## Ti<sub>6</sub>CrSb<sub>2</sub> (space group Amm2)
GGA-PBEsol results
lattice parameter a: 3.377 Å
lattice parameter b: 12.60 Å
lattice parameter c: 7.255 Å
ρ: 6.267 g/cm³
average nearest-neighbor distance: 2.635 Å

## SnS2O8 (space group C2/m)
r²SCAN+rVV10 results
lattice parameter a: 9.673 Å
lattice parameter b: 6.244 Å
lattice parameter c: 4.711 Å
ρ: 3.697 g/cm³
average nearest-neighbor distance: 1.528 Å
∠(a, c) of the conventional cell: 101.1 degrees

## NbW<sub>2</sub>Mo<sub>4</sub> (space group I4mm)
r²SCAN results
lattice parameter a: 3.176 Å
lattice parameter c: 22.31 Å
ρ: 12.46 g/cm³
average nearest-neighbor distance: 2.735 Å

## Nb<sub>3</sub>Pt<sub>2</sub> (space group P6<sub>3</sub>/mmc)
r²SCAN results
lattice parameter a: 3.988 Å
lattice parameter c: 14.04 Å
ρ: 11.49 g/cm³
average nearest-neighbor distance: 2.659 Å

## FePd<sub>2</sub>Ni<sub>5</sub> (space group I4/mmm), at 1.5 GPa
GGA-PBEsol results
lattice parameter a: 3.635 Å
lattice parameter c: 13.96 Å
ρ: 10.12 g/cm³
average nearest-neighbor distance: 2.467 Å
shortest Fe nearest-neighbour distance: 2.432 Å
longest center-to-vertex distance in the Fe coordination polyhedron: 2.570 Å

## Pt2Pd5 (space group C2/m), +1% biaxial strain in the (001) plane
r²SCAN results
lattice parameter a: 8.851 Å
lattice parameter b: 3.960 Å
lattice parameter c: 6.097 Å
ρ: 14.45 g/cm³
average nearest-neighbor distance: 2.743 Å
shortest Pd nearest-neighbour distance: 2.733 Å

## SnTiPtSe<sub>6</sub> (space group P312)
r²SCAN+D3(BJ) results
lattice parameter a: 6.394 Å
lattice parameter c: 6.111 Å
ρ: 6.412 g/cm³
average nearest-neighbor distance: 2.550 Å

## SiH<sub>4</sub> (space group I-43m), under biaxial strain of -2.4% in the (111) plane
HSE06+D3 results
remark: doubtful: two programs disagree under rVV10
lattice parameter a: 5.128 Å

## KOsOCl<sub>4</sub> (space group C2/m), uniaxially strained by -0.8% along [010]
r²SCAN+D3(BJ) results
lattice parameter a: 12.16 Å
lattice parameter b: 3.676 Å
lattice parameter c: 7.247 Å
ρ: 4.182 g/cm³
average nearest-neighbor distance: 2.313 Å
shortest O nearest-neighbour distance: 1.838 Å

## ScInAl<sub>2</sub>N<sub>4</sub> (space group P3m1)
GGA-PBEsol results
lattice parameter a: 3.308 Å
lattice parameter c: 10.65 Å
ρ: 4.439 g/cm³
average nearest-neighbor distance: 1.948 Å
shortest In nearest-neighbour distance: 2.084 Å
longest center-to-vertex distance in the In coordination polyhedron: 2.198 Å

## TcPt3O6 (space group Cmmm), -1.5% biaxial strain in the (010) plane
r²SCAN results
lattice parameter a: 6.643 Å
lattice parameter b: 9.945 Å
lattice parameter c: 3.375 Å
ρ: 11.61 g/cm³
average nearest-neighbor distance: 2.011 Å
shortest O nearest-neighbour distance: 1.971 Å

## ordered Cd<sub>0.5</sub>Hg<sub>0.5</sub>O (space group I-42d)
r²SCAN results
lattice parameter a: 5.160 Å
lattice parameter c: 10.36 Å
ρ: 8.312 g/cm³
average nearest-neighbor distance: 2.219 Å

## α-TiCr<sub>2</sub>, at 4 GPa
r²SCAN results
lattice parameter a: 6.767 Å
ρ: 6.510 g/cm³
average nearest-neighbor distance: 2.530 Å
shortest Ti nearest-neighbour distance: 2.806 Å
longest center-to-vertex distance in the Ti coordination polyhedron: 2.930 Å
volumetric strain: -1.781 %
expt.: TiCr2 (C15, Fd-3m) at ambient pressure: a = 6.93 Å (Ti positions partly replaced by Cr)

## LaYAl<sub>2</sub>O<sub>6</sub> (space group P4/mmm)
r²SCAN results
lattice parameter a: 3.733 Å
lattice parameter c: 7.466 Å
ρ: 6.027 g/cm³
average nearest-neighbor distance: 2.010 Å

## SrPdFeAs2 (space group F222)
GGA-PBEsol results
lattice parameter a: 5.862 Å
lattice parameter b: 5.868 Å
lattice parameter c: 11.18 Å
ρ: 6.906 g/cm³
average nearest-neighbor distance: 2.615 Å

## NiIn<sub>5</sub> (space group Pmma)
r²SCAN results
lattice parameter a: 8.700 Å
lattice parameter b: 4.248 Å
lattice parameter c: 7.256 Å
ρ: 7.837 g/cm³
average nearest-neighbor distance: 2.737 Å
shortest Ni nearest-neighbor distance: 2.595 Å

## C10H6Cl2N2S2 (space group P-1)
HSE06+D3 results
lattice parameter a: 6.339 Å
lattice parameter b: 7.546 Å
lattice parameter c: 12.47 Å
ρ: 1.678 g/cm³
average nearest-neighbor distance: 1.298 Å
shortest N nearest-neighbour distance: 1.292 Å

## CsRbNaAs (space group P63mc), at 1 GPa
HSE results
lattice parameter a: 5.365 Å
lattice parameter c: 11.63 Å
ρ: 3.623 g/cm³
average nearest-neighbor distance: 3.357 Å
shortest Rb nearest-neighbour distance: 3.576 Å
longest center-to-vertex distance in the Rb coordination polyhedron: 4.011 Å

## MgRh4CoGa2 (space group P4/mmm)
GGA-PBEsol results
lattice parameter a: 4.231 Å
lattice parameter c: 6.002 Å
ρ: 9.804 g/cm³
average nearest-neighbor distance: 2.579 Å
shortest Rh nearest-neighbour distance: 2.563 Å
longest center-to-vertex distance in the Rh coordination polyhedron: 3.107 Å

## SrPdCuGe2 (space group I-4m2)
r²SCAN results
lattice parameter a: 4.344 Å
lattice parameter c: 10.19 Å
ρ: 6.960 g/cm³
average nearest-neighbor distance: 2.671 Å

## Cr2Hf2C3 (space group R3m)
r²SCAN results
lattice parameter a: 3.171 Å
lattice parameter c: 27.60 Å
ρ: 10.30 g/cm³
average nearest-neighbor distance: 2.094 Å

## Y<sub>5</sub>LiIn<sub>4</sub> (space group P4/mmm)
r²SCAN results
lattice parameter a: 3.644 Å
lattice parameter c: 19.75 Å
ρ: 5.765 g/cm³
average nearest-neighbor distance: 3.233 Å
shortest In nearest-neighbour distance: 3.205 Å
longest center-to-vertex distance in the In coordination polyhedron: 4.054 Å

## ZrAl3-type Pd<sub>3</sub>In (space group I4/mmm), under biaxial strain of -1% in the (001) plane
r²SCAN results
lattice parameter a: 4.048 Å
lattice parameter c: 15.59 Å
ρ: 11.28 g/cm³
average nearest-neighbor distance: 2.802 Å
shortest Pd nearest-neighbour distance: 2.796 Å
longest center-to-vertex distance in the Pd coordination polyhedron: 2.863 Å

## MgPb<sub>3</sub>Sn<sub>2</sub>Se<sub>6</sub> (space group P3m1), uniaxially strained by +1% along [11-20]
r²SCAN results
lattice parameter a: 4.244 Å
lattice parameter c: 20.91 Å
ρ: 6.865 g/cm³
average nearest-neighbor distance: 2.974 Å
shortest Se nearest-neighbour distance: 2.818 Å
longest center-to-vertex distance in the Se coordination polyhedron: 3.102 Å

## Pt<sub>7</sub>Ge (space group Fm-3m)
r²SCAN results
lattice parameter a: 7.881 Å
ρ: 19.51 g/cm³
average nearest-neighbor distance: 2.786 Å
shortest Ge nearest-neighbour distance: 2.786 Å
longest center-to-vertex distance in the Ge coordination polyhedron: 2.786 Å

## Hf<sub>2</sub>N (space group I4<sub>1</sub>/amd), uniaxially strained by +0.8% along [110]
r²SCAN results
lattice parameter a: 4.455 Å
lattice parameter c: 9.354 Å
ρ: 13.27 g/cm³
average nearest-neighbor distance: 2.207 Å
shortest Hf nearest-neighbour distance: 2.207 Å
longest center-to-vertex distance in the Hf coordination polyhedron: 2.231 Å

## Na2PdBr6 (space group R-3)
rev-vdW-DF2 results
lattice parameter a: 7.065 Å
lattice parameter c: 17.05 Å
ρ: 4.272 g/cm³
average nearest-neighbor distance: 2.606 Å

## Bi<sub>2</sub>TeO<sub>6</sub> (space group Aea2), under biaxial strain of +0.75% in the (001) plane
r²SCAN results
lattice parameter a: 5.425 Å
lattice parameter b: 16.82 Å
lattice parameter c: 5.374 Å
ρ: 8.689 g/cm³
average nearest-neighbor distance: 2.047 Å
shortest O nearest-neighbour distance: 1.874 Å

## Fe<sub>3</sub>Sn<sub>2</sub> (space group R-3m), at 6 GPa
GGA-PBEsol results
lattice parameter a: 5.180 Å
lattice parameter c: 19.01 Å
ρ: 9.134 g/cm³
average nearest-neighbor distance: 2.528 Å
shortest Fe nearest-neighbour distance: 2.467 Å
longest center-to-vertex distance in the Fe coordination polyhedron: 2.730 Å
expt.: Fe3Sn2 (R-3m) at ambient pressure: a = 5.34, c = 19.8 Å

## ordered GaSe<sub>0.75</sub>S<sub>0.25</sub> (space group P6<sub>3</sub>mc), at 4.5 GPa
HSE06+D3 results
lattice parameter a: 3.633 Å
lattice parameter c: 30.16 Å
ρ: 5.277 g/cm³
average nearest-neighbor distance: 2.388 Å
shortest Ga nearest-neighbour distance: 2.330 Å
longest center-to-vertex distance in the Ga coordination polyhedron: 2.410 Å

## Y3Au2Ag3 (space group P-62m), +3% uniaxial strain along [11-20]
r²SCAN results
lattice parameter a: 7.471 Å
lattice parameter c: 3.716 Å
ρ: 8.932 g/cm³
average nearest-neighbor distance: 2.936 Å
shortest Y nearest-neighbour distance: 2.947 Å
longest center-to-vertex distance in the Y coordination polyhedron: 3.439 Å

## LuCu2O4 (space group I41/a), +2% uniaxial strain along [001]
r²SCAN results
lattice parameter a: 5.542 Å
lattice parameter c: 9.700 Å
ρ: 8.161 g/cm³
average nearest-neighbor distance: 1.937 Å
shortest O nearest-neighbour distance: 1.875 Å
longest center-to-vertex distance in the O coordination polyhedron: 1.915 Å